DFT results

Mg3ZnCd2S3Se3 (Cm), +3% uniaxial strain along [010], other dimensions held
functional: GGA-PBE
harmonic mean of the directional hole effective masses: 0.429 mₑ
strain energy: 5.230 meV per atom
applied uniaxial stress (σ > 0 for tension): 2.340 GPa

monoclinic ordered Mg0.5Cd0.25Hg0.25Te (#8), (001) in-plane biaxial strain of -0.75%
functional: GGA-PBEsol
longest Te bond length in the first coordination shell: 2.827 angstrom
strain along the (001) plane normal: 0.921 %

Zr3Si3N8 (R3), +1.2% biaxial strain in the (0001) plane
functional: r²SCAN
V/N: 12.0 Å^3/atom

orthorhombic NiCu3 (#47)
functional: DFT-LDA
Fermi velocity averaged over the Fermi surface: 5.024 10⁵ m/s

Mn6ZnGeC2 (P4/mmm), +1.5% uniaxial strain along [001]
functional: SevenNet-l3i5 (machine-learned potential)
strain energy: 1.656 meV per atom
applied uniaxial stress (σ > 0 for tension): 2.879 GPa

Sc7InN8 (Cmmm)
functional: r²SCAN
electron band mass: 0.28 mₑ

orthorhombic ordered Ba0.5Sr0.5ZrO3 (#38)
functional: GGA-PBE
electron band mass: 0.53 mₑ

ilmenite TiNiO3 (#148)
functional: GGA-PBEsol
magnetic moment: 0.40 μ_B/atom
measured: saturation moment per atom 0.446 μB (in a saturating field, 1.5 K, pulsed-field magnetisation)

Al4Cl7 (R-3m), at 4 GPa
functional: r²SCAN
calculated electronic band gap: 2.80 eV

tetragonal ordered Ba0.5Sr0.5HfO3 (#123)
functional: GGA-PBEsol
remark: doubtful: it includes the strain energy of another functional's geometry
E_f: -3.52 eV per atom

trigonal MnZnO2 (#156), (0001) in-plane biaxial strain of -1.5%
functional: GGA-PBEsol
magnetic moment: 1.24 μ_B/atom

NaH (Fm-3m)
functional: GGA-PBEsol
static k value: 9.6